Relaxed structures from a DFT study of Li on Al's site in AlF3 (R-3c)

They can include metastable forms and reference structures, such as a clean host or a free molecule. Learned potentials proposed many of the starting structures, and made any amorphous part.

A periodic cell (Al15F48Li, charge -2), relaxed in r2SCAN:
64
Lattice="-4.884 -8.4593 0 -9.768 0 0 -4.884 -2.8198 -8.323" pbc="T T T"
Li -9.769 -11.272 -8.315
F -14.216 -9.87 -7.274
F -16.088 -8.131 -7.274
F -11.209 -8.117 -7.281
F -13.646 -7.384 -7.276
F -8.761 -7.325 -7.283
F -11.728 -5.675 -7.273
F -6.902 -5.651 -7.28
F -8.815 -3.924 -7.275
F -11.19 -3.154 -7.282
F -9.205 -9.796 -7.219
F -13.647 -4.051 -7.218
F -6.453 -3.074 -7.222
Al -9.742 -8.5 -6.275
Al -12.257 -4.232 -6.275
Al -7.301 -4.187 -6.276
Al -14.65 -8.461 -6.248
F -15.656 -9.527 -5.211
F -10.783 -9.538 -5.201
F -13.224 -8.8 -5.211
F -15.07 -7.055 -5.21
F -10.17 -7.059 -5.209
F -8.334 -5.281 -5.21
F -10.794 -4.58 -5.209
F -5.881 -4.571 -5.2
F -12.634 -2.81 -5.2
F -8.325 -8.748 -5.137
F -13.179 -5.339 -5.141
F -7.794 -2.839 -5.134
Al -14.649 -5.64 -4.163
Al -9.765 -5.639 -4.163
Al -12.207 -1.411 -4.163
Al -7.324 -1.41 -4.163
F -11.737 -8.44 -3.192
F -6.352 -5.941 -3.184
F -11.206 -2.533 -3.19
F -6.899 -8.469 -3.126
F -13.651 -6.709 -3.125
F -8.737 -6.699 -3.117
F -11.198 -5.999 -3.117
F -9.361 -4.219 -3.117
F -4.462 -4.225 -3.115
F -6.307 -2.479 -3.114
F -3.875 -1.752 -3.114
F -8.748 -1.741 -3.124
Al -7.275 -7.048 -2.051
Al -4.88 -2.819 -2.078
Al -12.23 -7.092 -2.05
Al -9.791 -2.778 -2.049
F -13.078 -8.206 -1.103
F -10.715 -7.355 -1.051
F -5.886 -7.228 -1.107
F -7.803 -5.603 -1.053
F -3.444 -3.15 -1.052
F -10.333 -1.485 -1.108
F -5.314 -1.409 -1.052
F -8.341 -8.126 -1.045
F -12.631 -5.629 -1.045
F -10.77 -3.956 -1.043
F -5.885 -3.895 -1.049
F -8.322 -3.16 -1.044
Al -12.207 -4.23 -0.002
Al -7.324 -4.229 -0.002
Al -4.881 0 -0.001

A periodic cell (Al15F48Li, atomic moments summing to 1.8 μB), relaxed in r2SCAN with forces of up to 0.14 eV/Å left:
64
Lattice="-4.884 -8.4593 0 -9.768 0 0 -4.884 -2.8198 -8.323" pbc="T T T"
Li -9.767 -11.273 -8.318
F -14.221 -9.868 -7.289
F -16.084 -8.127 -7.29
F -11.208 -8.113 -7.271
F -13.645 -7.382 -7.288
F -8.763 -7.389 -7.287
F -6.912 -5.655 -7.264
F -11.774 -5.639 -7.282
F -8.755 -3.898 -7.286
F -11.182 -3.158 -7.269
F -9.292 -9.831 -7.242
F -13.625 -3.949 -7.246
F -6.36 -3.146 -7.233
Al -14.649 -8.459 -6.248
Al -9.776 -8.458 -6.229
Al -12.196 -4.228 -6.23
Al -7.329 -4.238 -6.225
F -15.663 -9.529 -5.21
F -10.778 -9.545 -5.204
F -13.217 -8.801 -5.21
F -8.338 -8.774 -5.174
F -15.073 -7.046 -5.211
F -10.203 -7.045 -5.202
F -13.198 -5.309 -5.178
F -8.335 -5.319 -5.201
F -10.761 -4.561 -5.201
F -5.892 -4.565 -5.191
F -12.633 -2.819 -5.197
F -7.775 -2.837 -5.171
Al -14.65 -5.64 -4.163
Al -9.766 -5.64 -4.163
Al -12.208 -1.41 -4.163
Al -7.323 -1.41 -4.163
F -11.757 -8.442 -3.156
F -11.192 -2.503 -3.151
F -6.898 -8.46 -3.129
F -13.64 -6.715 -3.135
F -8.771 -6.718 -3.124
F -11.197 -5.96 -3.124
F -6.335 -5.971 -3.148
F -9.329 -4.235 -3.123
F -4.46 -4.234 -3.115
F -6.315 -2.48 -3.116
F -3.868 -1.751 -3.115
F -8.752 -1.735 -3.122
Al -7.335 -7.052 -2.096
Al -12.203 -7.042 -2.102
Al -9.755 -2.82 -2.096
Al -4.882 -2.821 -2.078
F -13.173 -8.136 -1.093
F -8.35 -8.122 -1.056
F -5.907 -7.332 -1.08
F -12.619 -5.625 -1.061
F -8.323 -3.167 -1.054
F -10.235 -1.443 -1.082
F -10.778 -7.383 -1.039
F -7.757 -5.641 -1.042
F -10.768 -3.887 -1.037
F -5.887 -3.898 -1.037
F -3.447 -3.153 -1.037
F -5.311 -1.412 -1.037
Al -12.208 -4.23 -0.001
Al -7.323 -4.23 -0.001
Al -4.882 -0.001 -0.001

A periodic cell (Al15F48Li, charge +2), relaxed in r2SCAN with forces of up to 0.13 eV/Å left:
64
Lattice="-4.884 -8.4593 0 -9.768 0 0 -4.884 -2.8198 -8.323" pbc="T T T"
Al -12.208 -7.05 -8.311
Al -7.325 -7.047 -8.31
Al -9.769 -2.821 -8.31
Li -4.881 -2.818 -8.298
F -14.213 -9.867 -7.278
F -16.071 -8.124 -7.295
F -11.203 -8.112 -7.269
F -13.631 -7.381 -7.261
F -8.757 -7.405 -7.27
F -11.77 -5.634 -7.275
F -13.586 -3.919 -7.255
F -8.726 -3.889 -7.302
F -9.3 -9.819 -7.229
F -6.91 -5.663 -7.238
F -11.159 -3.155 -7.227
F -6.324 -3.184 -7.196
Al -14.649 -8.457 -6.235
Al -9.789 -8.451 -6.205
Al -12.184 -4.226 -6.213
Al -7.341 -4.245 -6.2
F -15.679 -9.523 -5.21
F -10.797 -9.541 -5.205
F -13.234 -8.798 -5.176
F -8.352 -8.784 -5.159
F -15.085 -7.041 -5.198
F -10.216 -7.045 -5.184
F -13.23 -5.298 -5.202
F -8.359 -5.323 -5.209
F -10.778 -4.564 -5.168
F -12.633 -2.824 -5.174
F -7.788 -2.831 -5.172
F -5.926 -4.57 -5.141
Al -7.324 -1.409 -4.151
Al -9.767 -5.639 -4.15
Al -4.883 -5.639 -4.149
Al -2.442 -1.409 -4.15
F -13.611 -6.711 -3.156
F -6.9 -8.454 -3.125
F -11.747 -8.447 -3.126
F -8.755 -6.712 -3.131
F -11.175 -5.956 -3.09
F -6.301 -5.983 -3.091
F -9.32 -4.232 -3.115
F -4.449 -4.237 -3.102
F -11.181 -2.488 -3.136
F -6.3 -2.48 -3.125
F -3.856 -1.755 -3.089
F -8.736 -1.735 -3.096
Al -7.35 -7.056 -2.085
Al -12.196 -7.033 -2.099
Al -9.742 -2.824 -2.094
Al -4.885 -2.822 -2.065
F -13.216 -8.091 -1.099
F -8.38 -8.124 -1.072
F -12.623 -5.613 -1.062
F -10.224 -1.454 -1.065
F -10.812 -7.391 -0.995
F -5.952 -7.372 -1.037
F -7.761 -5.648 -1.022
F -10.777 -3.867 -1.028
F -5.903 -3.899 -1.04
F -8.33 -3.168 -1.031
F -3.463 -3.154 -1.005
F -5.323 -1.414 -1.02

A periodic cell (Al15F48Li, charge -1, atomic moments summing to 0.9 μB), relaxed in r2SCAN with forces of up to 0.14 eV/Å left:
64
Lattice="-4.884 -8.4593 0 -9.768 0 0 -4.884 -2.8198 -8.323" pbc="T T T"
Li -4.886 -2.817 -8.317
F -14.222 -9.87 -7.281
F -16.085 -8.125 -7.28
F -11.203 -8.118 -7.284
F -13.642 -7.387 -7.282
F -8.762 -7.356 -7.286
F -11.754 -5.659 -7.275
F -6.906 -5.647 -7.28
F -8.787 -3.909 -7.277
F -11.191 -3.158 -7.281
F -9.251 -9.814 -7.228
F -13.635 -3.996 -7.227
F -6.411 -3.108 -7.228
Al -9.757 -8.473 -6.251
Al -12.223 -4.231 -6.25
Al -14.65 -8.46 -6.248
Al -7.318 -4.216 -6.248
F -15.662 -9.526 -5.212
F -10.781 -9.539 -5.204
F -13.222 -8.805 -5.211
F -8.334 -8.762 -5.153
F -15.066 -7.051 -5.21
F -10.189 -7.05 -5.206
F -13.19 -5.323 -5.161
F -8.332 -5.303 -5.204
F -10.777 -4.569 -5.204
F -5.884 -4.57 -5.202
F -12.633 -2.812 -5.203
F -7.78 -2.84 -5.15
Al -14.65 -5.64 -4.163
Al -9.766 -5.639 -4.163
Al -12.207 -1.41 -4.163
Al -7.324 -1.41 -4.163
F -11.752 -8.439 -3.175
F -6.342 -5.956 -3.164
F -11.196 -2.517 -3.172
F -6.898 -8.467 -3.123
F -13.648 -6.71 -3.123
F -8.756 -6.71 -3.121
F -11.2 -5.976 -3.121
F -9.343 -4.229 -3.119
F -4.464 -4.229 -3.116
F -6.308 -2.474 -3.115
F -3.868 -1.754 -3.114
F -8.749 -1.74 -3.121
Al -12.214 -7.064 -2.077
Al -7.308 -7.048 -2.076
Al -9.773 -2.805 -2.074
Al -4.88 -2.819 -2.078
F -13.125 -8.173 -1.097
F -5.896 -7.283 -1.098
F -7.776 -5.62 -1.051
F -10.281 -1.464 -1.097
F -8.341 -8.121 -1.045
F -10.746 -7.372 -1.048
F -12.626 -5.633 -1.046
F -10.769 -3.923 -1.04
F -5.888 -3.892 -1.045
F -8.327 -3.16 -1.042
F -3.446 -3.154 -1.046
F -5.309 -1.409 -1.046
Al -12.207 -4.23 -0.002
Al -7.323 -4.229 -0.001
Al -4.882 -0.001 -0.001

A periodic cell (Al15F48Li, charge +1, atomic moments summing to 2.8 μB), relaxed in r2SCAN with forces of up to 0.16 eV/Å left:
64
Lattice="-4.884 -8.4593 0 -9.768 0 0 -4.884 -2.8198 -8.323" pbc="T T T"
Al -12.21 -7.049 -8.318
F -14.233 -9.871 -7.286
F -16.074 -8.113 -7.301
F -11.193 -8.1 -7.276
F -13.641 -7.392 -7.293
F -8.754 -7.433 -7.297
F -6.924 -5.656 -7.256
F -11.804 -5.624 -7.278
F -13.634 -4.003 -7.264
F -8.704 -3.855 -7.288
F -11.198 -3.174 -7.276
F -9.281 -9.836 -7.225
F -6.249 -3.212 -7.16
Al -14.652 -8.458 -6.244
Al -9.783 -8.426 -6.205
Al -7.335 -4.26 -6.183
Al -12.184 -4.231 -6.193
F -15.677 -9.524 -5.216
F -10.773 -9.547 -5.226
F -13.214 -8.802 -5.211
F -8.356 -8.759 -5.162
F -15.065 -7.046 -5.202
F -10.224 -7.022 -5.209
F -13.209 -5.298 -5.171
F -8.347 -5.331 -5.198
F -5.904 -4.58 -5.164
F -10.753 -4.542 -5.197
F -12.655 -2.814 -5.213
F -7.767 -2.833 -5.168
Al -12.204 -9.861 -4.165
Al -7.342 -9.866 -4.179
Al -9.776 -5.631 -4.168
Al -4.886 -5.652 -4.139
F -6.915 -8.453 -3.154
F -11.758 -8.433 -3.153
F -11.191 -2.485 -3.161
F -13.635 -6.721 -3.115
F -8.806 -6.716 -3.132
F -6.346 -5.981 -3.138
F -11.203 -5.931 -3.138
F -9.319 -4.234 -3.135
F -4.469 -4.24 -3.102
F -6.313 -2.462 -3.119
F -3.861 -1.752 -3.105
F -8.755 -1.718 -3.114
Al -7.384 -7.062 -2.14
Al -12.169 -7.018 -2.117
Al -9.757 -2.831 -2.143
Al -4.885 -2.816 -2.076
F -5.931 -7.468 -1.154
F -13.115 -8.11 -1.055
F -8.361 -8.117 -1.067
F -12.597 -5.618 -1.068
F -10.272 -1.434 -1.091
F -10.763 -7.366 -1.047
F -7.707 -5.67 -1.032
F -5.907 -3.882 -1.036
F -10.769 -3.845 -1.047
F -8.357 -3.161 -1.046
F -3.458 -3.161 -1.024
F -5.307 -1.412 -1.023
Li -14.613 -8.458 -0.009
Al -9.768 -8.452 -0.009
Al -12.199 -4.225 -0.009

A periodic cell (Al15F48Li, charge +1, net moment 3 μB), relaxed in HSE06 with forces of up to 0.12 eV/Å left:
64
Lattice="-4.884 -8.4593 0 -9.768 0 0 -4.884 -2.8198 -8.323" pbc="T T T"
Al -7.305 -6.963 -8.317
Al -9.763 -2.831 -8.299
F -9.087 -9.873 -7.405
F -11.143 -8.123 -7.371
F -14.271 -9.887 -7.267
F -16.056 -8.036 -7.297
F -13.621 -7.448 -7.317
F -8.742 -7.328 -7.289
F -11.904 -5.647 -7.28
F -6.869 -5.585 -7.259
F -8.639 -3.815 -7.258
F -11.247 -3.24 -7.311
F -13.918 -4.185 -7.185
F -5.966 -3.235 -6.953
Al -9.772 -8.359 -6.275
Al -14.656 -8.459 -6.248
Al -12.222 -4.277 -6.189
Al -7.3 -4.271 -6.135
F -15.713 -9.524 -5.264
F -10.776 -9.483 -5.285
F -8.386 -8.811 -5.268
F -12.71 -2.825 -5.299
F -13.217 -8.82 -5.212
F -15.001 -7.072 -5.166
F -10.246 -7.008 -5.227
F -8.356 -5.34 -5.203
F -10.76 -4.539 -5.218
F -7.702 -2.823 -5.164
F -13.177 -5.312 -5.082
F -5.939 -4.667 -5.052
Al -12.183 -9.826 -4.165
Al -9.785 -5.625 -4.178
Al -12.252 -1.439 -4.243
Al -14.629 -5.69 -4.075
F -11.19 -2.517 -3.26
F -7.017 -8.483 -3.231
F -9.318 -4.228 -3.151
F -3.872 -1.8 -3.17
F -11.82 -8.423 -3.063
F -8.822 -6.721 -3.137
F -6.302 -6.075 -3.066
F -11.202 -5.917 -3.142
F -6.292 -2.413 -3.131
F -8.755 -1.698 -3.111
F -13.63 -6.729 -3.007
F -4.488 -4.261 -3.049
Al -7.407 -7.119 -2.151
Al -9.783 -2.808 -2.194
Al -12.135 -6.956 -2.051
Al -4.882 -2.804 -2.078
F -5.866 -7.739 -1.254
F -10.487 -1.297 -1.173
F -7.682 -5.703 -1.06
F -12.545 -5.527 -1.063
F -5.949 -3.824 -1.052
F -10.788 -3.736 -1.06
F -8.409 -3.133 -1.06
F -8.331 -8.134 -1.033
F -10.711 -7.356 -1.05
F -3.465 -3.106 -1.018
F -5.279 -1.39 -1.034
F -13.09 -7.881 -0.748
Al -7.36 -4.24 -0.052
Li -9.706 -0.089 -0.008

A periodic cell (Al15F48Li, net moment 2 μB), relaxed in HSE06 with forces of up to 0.20 eV/Å left:
64
Lattice="-4.884 -8.4593 0 -9.768 0 0 -4.884 -2.8198 -8.323" pbc="T T T"
Al -7.341 -6.999 -8.302
F -14.234 -9.844 -7.282
F -11.215 -8.148 -7.301
F -16.067 -8.033 -7.279
F -8.778 -7.486 -7.308
F -13.626 -7.409 -7.305
F -11.707 -5.717 -7.265
F -6.937 -5.561 -7.261
F -8.661 -3.79 -7.265
F -11.165 -3.204 -7.306
F -13.627 -4.163 -7.23
F -6.302 -2.902 -7.203
F -9.624 -10.064 -7.117
Al -12.212 -4.29 -6.276
Al -14.653 -8.442 -6.245
Al -9.85 -8.444 -6.212
Al -7.303 -4.181 -6.156
F -15.702 -9.513 -5.259
F -8.393 -8.867 -5.287
F -12.642 -2.852 -5.264
F -13.258 -8.803 -5.177
F -15.039 -7.033 -5.2
F -10.181 -7.013 -5.214
F -8.333 -5.269 -5.177
F -5.866 -4.564 -5.177
F -10.759 -4.547 -5.223
F -10.835 -9.461 -5.131
F -13.137 -5.345 -5.108
F -7.747 -2.805 -5.106
Al -9.793 -5.602 -4.166
Al -12.249 -1.461 -4.247
Al -12.237 -9.817 -4.099
Al -14.598 -5.65 -4.138
F -7.036 -8.467 -3.267
F -11.201 -2.489 -3.209
F -3.882 -1.798 -3.164
F -11.765 -8.41 -3.124
F -13.629 -6.698 -3.06
F -8.784 -6.671 -3.132
F -11.196 -5.952 -3.124
F -6.286 -6.038 -3.115
F -9.357 -4.202 -3.116
F -4.493 -4.231 -3.093
F -6.34 -2.436 -3.076
F -8.785 -1.679 -3.061
Al -7.364 -7.103 -2.168
Al -9.803 -2.787 -2.124
Al -4.894 -2.805 -2.078
Al -12.171 -7.034 -2.028
F -5.785 -7.776 -1.347
F -10.652 -7.321 -1.071
F -5.919 -3.868 -1.055
F -10.48 -1.316 -1.136
F -13.016 -8.073 -0.975
F -8.289 -8.124 -1.048
F -7.632 -5.706 -1.049
F -12.555 -5.567 -1.046
F -10.803 -3.753 -1.017
F -8.39 -3.158 -1.042
F -3.486 -3.138 -1.007
F -5.255 -1.382 -1.044
Al -9.753 -8.432 0
Al -7.332 -4.229 -0.021
Li -9.49 -0.193 -0.005

A periodic cell (Al15F48Li, charge -2), relaxed in HSE06:
64
Lattice="-4.884 -8.4593 0 -9.768 0 0 -4.884 -2.8198 -8.323" pbc="T T T"
Li -9.768 -11.274 -8.317
F -14.234 -9.869 -7.273
F -16.081 -8.117 -7.272
F -11.202 -8.107 -7.283
F -13.64 -7.394 -7.275
F -8.748 -7.33 -7.275
F -11.739 -5.678 -7.273
F -6.915 -5.651 -7.281
F -8.813 -3.913 -7.273
F -11.185 -3.165 -7.284
F -9.221 -9.793 -7.216
F -13.635 -4.037 -7.216
F -6.446 -3.092 -7.218
Al -9.739 -8.499 -6.275
Al -12.255 -4.234 -6.275
Al -7.304 -4.187 -6.274
Al -14.65 -8.459 -6.246
F -15.662 -9.514 -5.21
F -10.791 -9.527 -5.202
F -13.23 -8.809 -5.211
F -15.058 -7.055 -5.21
F -10.157 -7.058 -5.209
F -8.341 -5.269 -5.207
F -10.798 -4.589 -5.208
F -5.886 -4.584 -5.203
F -12.619 -2.808 -5.202
F -8.329 -8.757 -5.135
F -13.182 -5.324 -5.131
F -7.784 -2.838 -5.133
Al -14.65 -5.64 -4.163
Al -9.766 -5.64 -4.162
Al -12.208 -1.41 -4.163
Al -7.324 -1.41 -4.162
F -11.747 -8.441 -3.193
F -6.35 -5.955 -3.195
F -11.202 -2.524 -3.193
F -6.912 -8.471 -3.124
F -13.645 -6.695 -3.123
F -8.733 -6.689 -3.118
F -11.191 -6.01 -3.118
F -9.374 -4.221 -3.116
F -4.473 -4.224 -3.116
F -6.302 -2.471 -3.115
F -8.741 -1.753 -3.124
F -3.869 -1.765 -3.116
Al -12.228 -7.093 -2.052
Al -7.276 -7.045 -2.051
Al -9.793 -2.779 -2.05
Al -4.881 -2.82 -2.079
F -13.085 -8.188 -1.107
F -10.718 -7.365 -1.052
F -5.897 -7.242 -1.109
F -7.793 -5.601 -1.053
F -10.783 -3.951 -1.05
F -5.891 -3.886 -1.051
F -3.451 -3.162 -1.054
F -10.314 -1.487 -1.11
F -5.298 -1.41 -1.052
F -8.346 -8.114 -1.041
F -12.616 -5.629 -1.044
F -8.33 -3.172 -1.042
Al -12.208 -4.23 -0.002
Al -7.324 -4.23 -0.002
Al -4.882 0 -0.002

A periodic cell (Al15F48Li, charge +2), relaxed in HSE06:
64
Lattice="-4.884 -8.4593 0 -9.768 0 0 -4.884 -2.8198 -8.323" pbc="T T T"
Al -12.208 -7.049 -8.31
Al -7.325 -7.048 -8.311
Al -9.768 -2.82 -8.31
Li -4.883 -2.819 -8.303
F -14.24 -9.866 -7.283
F -16.065 -8.103 -7.294
F -11.198 -8.098 -7.258
F -13.626 -7.395 -7.265
F -8.752 -7.438 -7.271
F -11.784 -5.637 -7.271
F -13.568 -3.908 -7.254
F -8.701 -3.862 -7.301
F -9.387 -9.812 -7.202
F -6.93 -5.649 -7.246
F -11.151 -3.179 -7.232
F -6.333 -3.179 -7.204
Al -14.651 -8.457 -6.228
Al -9.805 -8.417 -6.169
Al -12.16 -4.238 -6.199
Al -7.346 -4.25 -6.181
F -15.686 -9.507 -5.201
F -10.794 -9.518 -5.185
F -13.235 -8.811 -5.181
F -8.358 -8.794 -5.167
F -15.068 -7.036 -5.197
F -10.222 -7.026 -5.18
F -13.234 -5.281 -5.205
F -8.36 -5.32 -5.205
F -10.769 -4.566 -5.164
F -5.92 -4.572 -5.155
F -12.618 -2.823 -5.192
F -7.762 -2.83 -5.172
Al -9.767 -5.639 -4.15
Al -4.883 -5.639 -4.149
Al -7.325 -1.409 -4.149
Al -2.441 -1.41 -4.149
F -6.916 -8.456 -3.107
F -11.773 -8.449 -3.124
F -13.615 -6.707 -3.144
F -8.765 -6.711 -3.135
F -11.174 -5.958 -3.093
F -6.298 -5.999 -3.092
F -9.313 -4.252 -3.119
F -4.466 -4.243 -3.102
F -11.176 -2.482 -3.129
F -6.3 -2.467 -3.118
F -8.74 -1.76 -3.113
F -3.848 -1.771 -3.097
Al -12.189 -7.028 -2.118
Al -7.374 -7.042 -2.1
Al -9.728 -2.861 -2.128
Al -4.883 -2.822 -2.071
F -13.207 -8.094 -1.093
F -8.387 -8.099 -1.067
F -12.604 -5.628 -1.053
F -10.14 -1.464 -1.094
F -10.835 -7.417 -0.997
F -5.971 -7.379 -1.04
F -7.747 -5.644 -1.026
F -5.907 -3.884 -1.033
F -10.782 -3.839 -1.026
F -8.334 -3.183 -1.041
F -3.469 -3.175 -1.005
F -5.295 -1.413 -1.016

A periodic cell (Al15F48Li, charge +2, net moment 4 μB), relaxed in HSE06 with forces of up to 0.16 eV/Å left:
64
Lattice="-4.884 -8.4593 0 -9.768 0 0 -4.884 -2.8198 -8.323" pbc="T T T"
Li -9.75 -11.227 -8.283
Al -12.211 -7.048 -8.305
Al -9.768 -2.821 -8.31
F -14.3 -9.883 -7.275
F -16.052 -8.082 -7.334
F -8.758 -7.58 -7.271
F -13.628 -7.444 -7.323
F -6.95 -5.66 -7.254
F -8.651 -3.815 -7.273
F -11.252 -3.218 -7.301
F -8.98 -9.583 -7.225
F -11.167 -8.119 -7.231
F -11.906 -5.609 -7.249
F -13.886 -4.009 -7.223
F -6.033 -3.22 -7.025
Al -14.647 -8.457 -6.242
Al -7.34 -4.281 -6.154
Al -12.178 -4.221 -6.153
Al -9.863 -8.399 -6.04
F -12.681 -2.745 -5.28
F -10.779 -9.617 -5.213
F -15.734 -9.452 -5.218
F -13.221 -8.855 -5.215
F -15.012 -7.027 -5.242
F -10.326 -6.991 -5.165
F -8.379 -5.393 -5.242
F -10.743 -4.523 -5.163
F -13.21 -5.217 -5.136
F -5.95 -4.616 -5.116
F -7.762 -2.867 -5.131
F -8.428 -8.706 -5.014
Al -9.762 -5.643 -4.152
Al -4.884 -5.642 -4.15
Al -7.332 -1.419 -4.144
Al -2.444 -1.413 -4.147
F -11.111 -2.575 -3.269
F -11.778 -8.426 -3.164
F -13.582 -6.668 -3.19
F -6.329 -6.064 -3.169
F -8.786 -6.762 -3.136
F -11.147 -5.898 -3.07
F -9.195 -4.296 -3.14
F -4.527 -4.258 -3.055
F -6.323 -2.437 -3.073
F -3.806 -1.831 -3.073
F -8.767 -1.681 -3.073
F -6.848 -8.544 -3.003
Al -12.19 -7.003 -2.153
Al -9.682 -2.908 -2.245
Al -7.354 -7.057 -2.14
Al -4.891 -2.829 -2.051
F -13.5 -8.063 -1.279
F -5.647 -7.255 -1.087
F -12.575 -5.62 -1.063
F -8.378 -3.148 -1.05
F -10.572 -1.574 -1.102
F -8.284 -8.058 -0.994
F -10.882 -7.469 -1.028
F -7.629 -5.666 -1.047
F -5.91 -3.837 -0.968
F -10.765 -3.706 -1.04
F -3.482 -3.206 -0.963
F -5.235 -1.401 -1.018
Al -12.18 -4.229 -0.011

A periodic cell (Al15F48Li, charge -1, net moment 1 μB), relaxed in HSE06:
64
Lattice="-4.884 -8.4593 0 -9.768 0 0 -4.884 -2.8198 -8.323" pbc="T T T"
Li -4.885 -2.817 -8.318
F -14.24 -9.87 -7.281
F -16.079 -8.114 -7.278
F -11.199 -8.103 -7.28
F -13.637 -7.398 -7.281
F -8.748 -7.347 -7.272
F -11.764 -5.66 -7.276
F -6.915 -5.645 -7.281
F -8.777 -3.892 -7.276
F -11.187 -3.171 -7.285
F -9.285 -9.809 -7.23
F -13.633 -3.992 -7.234
F -6.398 -3.115 -7.224
Al -9.751 -8.472 -6.257
Al -12.224 -4.233 -6.252
Al -14.651 -8.459 -6.247
Al -7.317 -4.216 -6.248
F -15.667 -9.513 -5.209
F -10.791 -9.518 -5.201
F -13.23 -8.815 -5.21
F -8.336 -8.77 -5.155
F -15.055 -7.05 -5.209
F -10.173 -7.05 -5.206
F -13.193 -5.308 -5.154
F -8.338 -5.287 -5.202
F -10.783 -4.58 -5.206
F -5.889 -4.58 -5.203
F -12.619 -2.813 -5.205
F -7.767 -2.84 -5.151
Al -14.65 -5.639 -4.163
Al -9.765 -5.64 -4.163
Al -12.208 -1.41 -4.163
Al -7.324 -1.41 -4.163
F -11.766 -8.44 -3.173
F -6.338 -5.972 -3.172
F -11.195 -2.508 -3.17
F -6.912 -8.467 -3.121
F -13.644 -6.7 -3.123
F -8.749 -6.7 -3.12
F -11.193 -5.992 -3.124
F -9.358 -4.23 -3.12
F -4.476 -4.229 -3.117
F -6.301 -2.465 -3.116
F -8.74 -1.761 -3.123
F -3.864 -1.766 -3.116
Al -12.215 -7.062 -2.079
Al -7.307 -7.046 -2.073
Al -9.779 -2.808 -2.069
Al -4.88 -2.821 -2.079
F -13.137 -8.164 -1.102
F -5.897 -7.288 -1.093
F -10.784 -3.931 -1.053
F -10.243 -1.469 -1.096
F -8.345 -8.108 -1.041
F -10.758 -7.389 -1.049
F -12.616 -5.635 -1.045
F -7.767 -5.619 -1.05
F -5.894 -3.881 -1.045
F -8.332 -3.176 -1.046
F -3.452 -3.165 -1.048
F -5.292 -1.41 -1.045
Al -12.208 -4.229 -0.001
Al -7.323 -4.23 -0.001
Al -4.882 -0.001 -0.001

A periodic cell (Al15F48Li, charge +1, net moment 3 μB), relaxed in DD-RSH-CAM with forces of up to 0.13 eV/Å left:
64
Lattice="-4.884 -8.4593 0 -9.768 0 0 -4.884 -2.8198 -8.323" pbc="T T T"
Al -17.096 -7.07 -8.321
F -13.621 -3.946 -7.493
F -14.408 -9.877 -7.267
F -15.98 -7.961 -7.296
F -11.083 -8.043 -7.332
F -13.532 -7.524 -7.259
F -7.062 -5.639 -7.322
F -11.169 -3.337 -7.301
F -8.679 -7.617 -7.238
F -11.871 -5.67 -7.186
F -8.693 -3.751 -7.246
F -6.174 -3.283 -7.185
F -9.324 -9.98 -7.129
Al -14.646 -8.462 -6.24
Al -7.292 -4.21 -6.244
Al -9.828 -8.306 -6.116
Al -12.017 -4.281 -6.105
F -10.855 -9.435 -5.276
F -12.525 -2.783 -5.308
F -15.784 -9.376 -5.226
F -13.312 -8.971 -5.19
F -14.874 -7.047 -5.212
F -10.206 -6.948 -5.192
F -8.378 -5.245 -5.22
F -13.263 -5.111 -5.222
F -5.931 -4.709 -5.222
F -8.478 -8.856 -5.107
F -7.636 -2.862 -5.11
F -10.729 -4.579 -5.044
Al -4.888 -5.645 -4.154
Al -12.205 -1.409 -4.162
Al -7.329 -1.413 -4.151
Al -9.692 -5.673 -4.101
F -11.048 -2.486 -3.258
F -11.873 -8.423 -3.212
F -8.691 -6.747 -3.173
F -6.322 -6.086 -3.233
F -13.536 -6.552 -3.141
F -11.077 -6.057 -3.056
F -9.24 -4.337 -3.066
F -4.639 -4.239 -3.108
F -6.223 -2.316 -3.119
F -3.74 -1.94 -3.113
F -6.97 -8.542 -3.046
F -8.696 -1.838 -3.02
Al -9.721 -2.976 -2.19
Al -12.209 -7.087 -2.066
Al -7.321 -7.01 -2.087
Al -4.883 -2.827 -2.074
F -10.622 -1.354 -1.198
F -13.225 -8.074 -1.096
F -10.807 -7.529 -1.052
F -5.972 -7.215 -1.111
F -7.737 -5.515 -1.135
F -10.849 -3.736 -1.091
F -8.367 -7.966 -1.006
F -12.471 -5.668 -1.001
F -6.028 -3.714 -1.041
F -3.557 -3.343 -1.014
F -5.109 -1.412 -1.041
F -8.503 -3.131 -0.921
Li -5.051 -8.294 -0.232
Al -9.737 -8.455 -0.008
Al -7.341 -4.226 -0.001
